First-principles data

Formula	Symmetry	Functional	Calculated smallest direct gap [eV]	measured
Cd₄S₃Se	Cm, No. 8	HSE06@PBE	1.718	-
MgZnO₂	R3m, No. 160	GW (G0W0@PBE)	3.267	MgZnO2 (alloy, P63mc): band gap 4.5 eV (film)